First-principles data

Q: What does r2SCAN give for HfCo2P2 [I4/mmm]?
A: The formation enthalpy is -0.84 eV per atom.

Task: estimate the r2SCAN result for O₇P₂Yb₂ [No. 12].
Answer: formation enthalpy -2.89 eV per atom

Task: estimate the r²SCAN+rVV10 result for C₂₄H₂₆N₄S₂ [No. 2].
Answer: formation enthalpy -0.04 eV per atom

Q: What does r2SCAN give for LaGa2 [P6/mmm]?
A: The formation enthalpy is -0.82 eV per atom.
Experiment gives LaGa2 (P6/mmm) a formation enthalpy of -207 kJ/mol, or -0.7151 eV/atom (298.15 K, liquid gallium solution calorimetry).